Calculated properties

Within r²SCAN+D3(BJ), triclinic Br<sub>4</sub>Cl<sub>2</sub>IrLi<sub>2</sub> (space group P-1) is found to have an average volume per atom of 22.8 Å3/atom. monoclinic AsBaPSb (space group Cm) was studied in DFT-HSE06, where its average volume per atom equals 29.6 Å3/atom. Within PET-MAD-S 1.6 (machine-learned potential), monoclinic PbSSe<sub>5</sub>Sn<sub>5</sub> (space group Cm) is found to have an average volume per atom of 27.9 Å3/atom. tetragonal LaLuO<sub>2</sub>Te (space group I4mm) was studied in B3PW91, where its average volume per atom equals 20.4 Å3/atom. Within r²SCAN+SOC, HfTiSn (space group P-62m) is found to have an average volume per atom of 20.4 Å3/atom. Within DFT-PBEsol, orthorhombic Mo<sub>3</sub>NbTi<sub>2</sub> (space group Amm2) is found to have an average volume per atom of 15.8 Å3/atom. monoclinic aluminium monosulfide (space group C2/m) was studied in rev-vdW-DF2, where its average volume per atom equals 21.9 Å3/atom. La4PoTe3 (space group Pm-3m) was studied in PET-MAD-S 1.6 (machine-learned potential), where its average volume per atom equals 34.2 Å3/atom. Ti4GaGeN2 (space group P-6m2) was studied in DFT-r2SCAN, where its average volume per atom equals 12.8 Å3/atom. Within vdW-DF2, TiV5S6 (space group P-31m) is found to have an average volume per atom of 15.0 Å3/atom. monoclinic Ba<sub>5</sub>S<sub>6</sub>Sn (space group C2/m) was studied in SOGGA, where its average volume per atom equals 30.1 Å3/atom. Mg3ZnO4 (space group P4/nmm) was studied in r²SCAN+rVV10, where its average volume per atom equals 9.3 Å3/atom. orthorhombic Ga<sub>4</sub>ScZr (space group Imm2) was studied in PET-OMAD-S (machine-learned potential), where its average volume per atom equals 17.2 Å3/atom. Within DFT-PBEsol, Sc3GaAl2N6 (space group Cm) (remark: doubtful: it relaxed to a cell whose proportions differ from the given one's by over 8%) is found to have an average volume per atom of 12.4 Å3/atom. cubic FePdRhZn (space group F-43m) was studied in MACE-MPA-0 (machine-learned potential), where its average volume per atom equals 14.0 Å3/atom. Within DFT-r2SCAN, Hf2TaMoNb2 (space group Imma) is found to have an average volume per atom of 18.9 Å3/atom. Within DFT-r2SCAN, orthorhombic In<sub>2</sub>Pd<sub>6</sub>SbSn (space group Pmm2) is found to have an average volume per atom of 18.9 Å3/atom. rhombohedral As<sub>7</sub>In<sub>8</sub>N (space group R3) was studied in PET-OMat-S (machine-learned potential), where its average volume per atom equals 25.1 Å3/atom. monoclinic Co<sub>2</sub>SnY<sub>2</sub> (space group P2/m) was studied in PET-OMat-S (machine-learned potential), where its average volume per atom equals 20.4 Å3/atom. Within PET-OMat-S (machine-learned potential), tetragonal Se<sub>4</sub>Ti<sub>5</sub> (space group I4/m) is found to have an average volume per atom of 18.4 Å3/atom. Within DFT-PBEsol, LaPt (space group Fm-3m) is found to have an average volume per atom of 26.0 Å3/atom. Within DFT-PBEsol, monoclinic CdSe<sub>3</sub>Te<sub>2</sub>Zn<sub>4</sub> (space group C2) is found to have an average volume per atom of 25.5 Å3/atom. Fe4PdNi5 (space group Pmmm) was studied in DFT-PBEsol, where its average volume per atom equals 11.2 Å3/atom. tetragonal Fe<sub>4</sub>RuZr<sub>5</sub> (space group P4/mmm) was studied in PET-OMat-S (machine-learned potential), where its average volume per atom equals 16.2 Å3/atom. trigonal Cd<sub>2</sub>RaSb<sub>2</sub> (space group P-3m1) was studied in DFT-HSE06, where its average volume per atom equals 34.0 Å3/atom. Within DFT-PBEsol, tetragonal F<sub>5</sub>LaSr (space group P4/mmm) is found to have an average volume per atom of 14.1 Å3/atom. Within PET-OMAD-S (machine-learned potential), tetragonal AgCu<sub>5</sub>RhTa (space group P4/mmm) (remark: doubtful: the cells may differ in a second way, such as a distortion that only some of them made, so their differences needn't come from the stated change) is found to have an average volume per atom of 13.1 Å3/atom. Within MACE-MPA-0 (machine-learned potential), CaMgP (space group I4/mmm) is found to have an average volume per atom of 21.3 Å3/atom. monoclinic Ni<sub>2</sub>Pt (space group C2/m) was studied in DFT-PBEsol, where its average volume per atom equals 12.1 Å3/atom. monoclinic Hf<sub>5</sub>Te<sub>8</sub> (space group C2/m) was studied in DFT-r2SCAN, where its average volume per atom equals 28.8 Å3/atom. monoclinic HfSe<sub>8</sub>Ti<sub>2</sub>Zr (space group C2/m) was studied in r²SCAN+D3(BJ), where its average volume per atom equals 23.6 Å3/atom. Within PET-OMat-S (machine-learned potential), orthorhombic MnCoSi (space group Pnma) is found to have an average volume per atom of 11.9 Å3/atom. When it is measured, the volume is 12.27 Å³/atom (diffraction).